First-principles data

At the rev-vdW-DF2 level, TiSnS4 (P-3m1) shows a calculated direct gap Eg,dir of 0.561 eV.
At the DFT-PBE level, Cd3Se2Te (P63mc) shows a calculated direct gap Eg,dir of 0.156 eV.
At the DFT-PBE level, Zn5S4Te (I-4m2) shows a calculated direct gap Eg,dir of 1.326 eV.
According to revPBE, CdHgS2 (R3m) has a calculated direct gap Eg,dir of 0.284 eV.
According to PBE+D3(BJ), AlCl3 (C2/m) (+2% biaxial strain in the (001) plane, other dimensions held) has a calculated direct gap Eg,dir of 5.218 eV.
At the DFT-PBEsol level, zinc blende BP (F-43m) shows a calculated direct gap Eg,dir of 3.377 eV. In the lab, BP (F-43m) shows a smallest direct gap of 4.25 eV (film, photo- and electroreflectance).
At the HSE06@PBE level, Li4ZrS3O (Cmc21) (uniaxial strain ε = +1.6% along [100]) shows a calculated direct gap Eg,dir of 3.823 eV.
According to DFT-PBE, Ge2Bi2Te5 (Cm) (+2% biaxial strain parallel to (100), zero out-of-plane strain) has a calculated direct gap Eg,dir of 0.328 eV.
According to PBE0, YLuO3 (R3c) (+1.5% uniaxial strain along [11-20], other dimensions held) has a calculated direct gap Eg,dir of 6.664 eV.
According to DFT-HSE06, ScCu2InO4 (P-3m1) (biaxial ε∥ = +1.5%, (0001) plane) has a calculated direct gap Eg,dir of 2.993 eV.
According to DFT-HSE06, Au4HfS4 (I-42m) has a calculated direct gap Eg,dir of 0.683 eV.
According to PBE+D3(BJ), Mg2AsI (R3m) (biaxial ε∥ = +1.5%, (0001) plane) has a calculated direct gap Eg,dir of 0.792 eV.